First-principles data

Crystal, Space group, System, Method, Cell volume per atom [Å^3/atom], measured
cubic K3Bi, #225, under 2 GPa, r²SCAN, 35.4, K3Bi (P63/mmc) at ambient pressure: volume 45.17 Å³/atom (diffraction)